compound & symmetry & system & measured & functional & remark & result \\
\hline
trigonal CaTaSbO$_{6}$ & P312, no. 149 & - & - & HSE06 hybrid DFT & - & theoretical direct band gap 5.03 eV; theoretical SOC-corrected band gap 4.80 eV; ρ 6.01 g/cc; energy above the convex hull of competing phases 55 meV per atom \\
monoclinic Li$_{2}$BaMo$_{2}$O$_{8}$ & C2/c, no. 15 & - & - & HSE06 hybrid DFT & - & theoretical direct band gap 5.93 eV; theoretical SOC-corrected band gap 5.87 eV \\
ErCl3 & Fddd & - & - & HSE06 hybrid DFT & 4f levels left out & theoretical direct band gap 6.11 eV \\
rhombohedral Ba$_{6}$Cu$_{3}$Sn$_{3}$SbTe$_{16}$ & R3c, no. 161 & - & - & HSE06 hybrid DFT & - & theoretical direct band gap 0.86 eV; ρ 5.44 g/cc; energy above the convex hull of competing phases 29 meV per atom \\
tetragonal CdSb$_{2}$O$_{4}$ & P4$_{2}$/mbc, no. 135 & - & - & HSE06 hybrid DFT & - & theoretical direct band gap 3.73 eV \\
Ti2WO6 & Cm & - & - & r2SCAN+U & - & theoretical direct band gap 0.93 eV \\
cubic TaFeRuIn & F-43m, no. 216 & nonmagnetic calculation & - & r2SCAN+rVV10 & - & theoretical direct band gap 0.14 eV \\
orthorhombic Be$_{2}$BO$_{2}$(BO$_{3}$) & Ima2, no. 46 & - & - & HSE06 hybrid DFT & - & theoretical direct band gap 7.45 eV \\
rhombohedral LaSiTe$_{3}$ & R-3, no. 148 & - & - & HSE06 hybrid DFT & - & theoretical direct band gap 1.93 eV; ρ 4.65 g/cc; energy above the convex hull of competing phases 67 meV per atom \\
ZnBe4Te5 & I-4 & - & - & HSE06 hybrid DFT & - & theoretical direct band gap 3.28 eV; theoretical SOC-corrected band gap 2.45 eV; ρ 5.22 g/cc; energy above the convex hull of competing phases 10 meV per atom \\
orthorhombic Be$_{2}$GeO$_{4}$ & Pnnm, no. 58 & - & - & HSE06 hybrid DFT & - & theoretical direct band gap 5.95 eV \\
trigonal TmTh$_{2}$Pt$_{2}$AgPbSn$_{2}$ & P3m1, no. 156 & - & - & HSEsol & 4f levels left out & theoretical direct band gap 1.05 eV \\
trigonal Zn$_{2}$Ti$_{3}$O$_{8}$ & P31c, no. 159 & - & ZnTi1.5O4 (alloy, spinel, Fd-3m): density 4.52 g/cm³ (X-ray density) & r2SCANh & - & theoretical direct band gap 3.81 eV; ρ 4.73 g/cc; energy above the convex hull of competing phases 43 meV per atom \\
CuMgO2 & Cmme & - & - & r2SCAN+U & - & theoretical direct band gap 1.43 eV \\
orthorhombic BaIn$_{2}$O$_{4}$ & Pna2$_{1}$, no. 33 & - & BaIn2O4 (monoclinic, P21/c): band gap 2.8 eV (powder, diffuse reflectance) & r2SCANh & - & theoretical direct band gap 2.99 eV; ρ 5.76 g/cc; energy above the convex hull of competing phases 109 meV per atom \\
calcite LuBO$_{3}$ & R-3c, no. 167 & - & LuBO3 (phase not stated): density 6.9 g/cm³ & PBE0 & - & theoretical direct band gap 8.01 eV; ρ 6.83 g/cc; energy above the convex hull of competing phases 18 meV per atom \\